Calculated properties

| Compound | Space group | System | Method | Remark | Average volume per atom [A^3/atom] | experimental value |
|---|---|---|---|---|---|---|
| CS2 | Cmce, orthorhombic | - | rVV10 | - | 24.8 | - |
| LaRu2GeSi | I4mm, tetragonal | +1.5% biaxial strain parallel to (001) | PET-MAD-S 1.6 (machine-learned potential) | - | 18.6 | - |
| Ti3GaN2 | P63/mmc | at 7.5 GPa | hybrid DFT (HSE06) | - | 11.2 | - |
| SnIn2Se4 | R3m, rhombohedral | R3m-type order, 30% pairs of dissimilar atoms | rev-vdW-DF2 | - | 26.1 | - |
| SbO2IF8 | P21/c, monoclinic | at 6 GPa | HSE06+D3(BJ) | - | 11.6 | SbO2IF8 (P21/c) at ambient pressure: volume = 14.60 Å³/atom (diffraction) |
| CBrN | Pmmn, orthorhombic | -0.8% biaxial strain parallel to (010) | HSE06+D3 | - | 23.7 | - |
| W3S2Se4 | P3m1, trigonal | - | rev-vdW-DF2 | - | 20.3 | - |
| Sc2InO | R-3m, rhombohedral | at 4.5 GPa | DFT (r2SCAN) | - | 16.2 | - |
| B19 TiPd | - | +0.5% uniaxial strain parallel to [001] | DFT (PBEsol) | - | 15.1 | unstrained TiPd (Pm-3m): volume = 16.08 Å³/atom (diffraction) |
| Fe4CoGa5 | P4/mmm, tetragonal | -1% biaxial strain parallel to (001) | SevenNet-l3i5 (machine-learned potential) | - | 12.2 | - |
| Ge | C2/m, monoclinic | - | DFT (r2SCAN) | - | 23.8 | Ge (Fd-3m): volume = 22.63 Å³/atom (298 K, diffraction) |
| RbZnCO3F | P-6m2, hexagonal | - | DFT (PBEsol) | - | 13.2 | - |
| D022 VPt3 | I4/mmm | -1.5% biaxial strain in the (100) plane | DFT (PBEsol) | - | 14.2 | unstrained VPt3 (I4/mmm): volume = 14.36 Å³/atom (diffraction) |
| Pt3Mn4 | R3, rhombohedral | at 5 GPa | HSE12s | not the ground state; doubtful | 15.8 | - |
| ZrNb2Si2C5 | P3m1, trigonal | P3m1-type order, 10% pairs of dissimilar atoms | DFT (PBEsol) | - | 12.9 | - |
| HfZrPt2AlBi | I-4, tetragonal | +2% uniaxial strain parallel to [001] | DFT (PBEsol) | - | 21.0 | - |
| ScGe2 | Cmcm, orthorhombic | -1.6% biaxial strain parallel to (001) | DFT (PBEsol) | - | 17.4 | - |
| Hf2ZrS4Te2 | P3m1, trigonal | - | r²SCAN+D3(BJ) | - | 25.0 | - |
| Sr2Zn3Al5 | P-4m2, tetragonal | -1.5% biaxial strain parallel to (110) | DFT (r2SCAN) | - | 20.6 | - |
| Pd2Ge | P63/mmc, hexagonal | - | PET-MAD-S 1.6 (machine-learned potential) | - | 14.9 | - |
| BeCu2I4 | I-42m, tetragonal | - | MACE-MPA-0+D3(BJ) (machine-learned potential) | - | 28.2 | - |
| Ti5NbC2As2 | Amm2 | - | PET-OMat-S (machine-learned potential) | - | 14.0 | - |
| Hf2Nb3CrN6 | P3m1, trigonal | - | DFT (PBEsol) | - | 10.4 | - |
| MnFe4Pt2Ni | P2/m, monoclinic | ordered variant in Pmmm | DFT (PBEsol) | doubtful: it relaxed to a cell whose proportions differ from the given one's by over 8% | 12.2 | - |
| Ga2Si2S5O | Cm, monoclinic | - | DFT (PBEsol) | - | 18.0 | - |
| Rb2InGaAs2O | Cm | at 1 GPa | DFT (PBEsol) | - | 24.8 | - |
| LuCoGa5 | P4/mmm, tetragonal | -1.6% uniaxial strain parallel to [110] | MACE-MPA-0 (machine-learned potential) | - | 16.8 | - |
| Cs3Hg3P2 | R-3m, rhombohedral | - | DFT (r2SCAN) | - | 33.3 | - |
| Sc2CoGaGe | C2/m | - | hybrid DFT (HSE06) | - | 17.1 | - |
| ZrCuAl | Imma | - | EAM (force field) | - | 16.4 | - |
| Sc3Pd | Cmcm | - | PET-OMat-S (machine-learned potential) | - | 21.9 | - |
| ZrTiTe4 | P2/m, monoclinic | +1.2% biaxial strain parallel to (100) | rev-vdW-DF2 | - | 28.6 | - |